{"compound": "chalcopyrite CuBSe2", "method": "r2SCAN meta-GGA", "bulk modulus [GPa]": 98}
{"compound": "Y2AgGa", "space_group": "Fm-3m", "system": "(211) surface plane", "method": "r2SCAN meta-GGA", "workfunction [eV]": 3.33}
{"compound": "Ti3Re4Si", "space_group": "Im-3m", "method": "r2SCAN meta-GGA", "bulk modulus [GPa]": 256}
{"compound": "Ba2AgP", "space_group": "R-3m", "method": "r2SCAN meta-GGA", "volumetric mass density [g cm⁻³]": 4.43, "energy above the convex hull of competing phases [meV atom⁻¹]": 100, "cohesive energy of the solid [eV/atom]": 3.37}
{"compound": "Ca3CrN3", "space_group": "Cmcm", "method": "r2SCAN meta-GGA", "V/N [Å³/atom]": 15.4, "expt.": "volume = 15.72 Å³/atom (diffraction)"}
{"compound": "Co5Ir", "space_group": "R3m", "method": "r2SCAN meta-GGA", "E_form [eV/atom]": 0.06}
{"compound": "Ti3Al2N2", "space_group": "R-3m", "method": "r2SCAN+rVV10", "E_form [eV/atom]": -1.30}
{"compound": "NaSnTe", "space_group": "P-3m1", "method": "r2SCAN+rVV10", "volumetric mass density [g cm⁻³]": 4.06, "energy above the convex hull of competing phases [meV atom⁻¹]": 122, "cohesive energy of the solid [eV/atom]": 2.89, "DOS at EF [per eV per atom]": 0.08}